Simulation summary

PET-OMAD-S (machine-learned potential) predicts that PdPtSi2 [No. 31] (biaxial ε_∥ = +1%, (001) plane) has a volume of 14.8 Å³ per atom. GFN1-xTB (tight binding) predicts that ordered InP0.5As0.5 [No. 156] (biaxial ε_∥ = +1%, (0001) plane) has a lowest optical phonon at the zone centre (negative if imaginary) of 18.36 cm⁻¹. DFT (LDA) predicts that CaCeCuO4 [No. 39] has a volume of 11.9 Å³ per atom. DFT-PBE gives RuCo2NiSi8 [No. 12] a computed band gap of 0.00 eV. DFT-PBEsol gives TaNbO5 [No. 10] (-1.5% biaxial strain parallel to (100), zero out-of-plane strain) (remark: doubtful) a mean electron mass of 0.71 electron masses. DFT-r2SCAN gives MgCdCu2O4 [No. 6] (Pm configuration, 62% heteroatomic pairs) a net moment of 0.25 μB per atom. DFT-PBEsol gives sinoite (Si2N2O) (biaxial ε_∥ = +1%, (100) plane) a static permittivity of 6.3. Experiment gives unstrained Si2N2O (orthorhombic, Cmc21) a static permittivity of 6.1 (ceramic, sintered with Li2O additive). DFT-PBE gives InGaPSb [No. 25] (remark: without LO-TO splitting) a top optical phonon of 296 cm⁻¹. DFT-PBEsol predicts that chalcopyrite CuInSe2 [I-42d] has a volume of 24.1 Å³ per atom. As measured, CuInSe2 (I-42d) has a volume of 24.30 Å³/atom (293 K, diffraction). WC gives Mg3Zn5O8 [Pm] (-1% biaxial strain in the (001) plane) a volume of 12.4 Å³ per atom. DFT-PBEsol predicts that BaMnSb2 [No. 139] (external pressure of 2 GPa) has a net moment of 0.00 μB per atom. DFT-PBE gives ε-Ti2N [P42/mnm] (-1.5% uniaxial strain along [100]) (remark: without LO-TO splitting) a top optical phonon of 630 cm⁻¹. DFT-PBEsol gives cubic perovskite CsMgF3 a computed band gap of 6.87 eV. DFT-PBEsol predicts that WN [No. 12] has a computed band gap of 0.00 eV. DFT-r2SCAN predicts that CdIn2SnO6 [No. 187] has a density of states within about 0.2 eV of the Fermi level of 0.087 states/eV per atom. DFT-PBE predicts that hexagonal GeSb2Te4 [R-3m] (remark: doubtful) has a density of states within about 0.2 eV of the Fermi level of 0.310 states/eV per atom.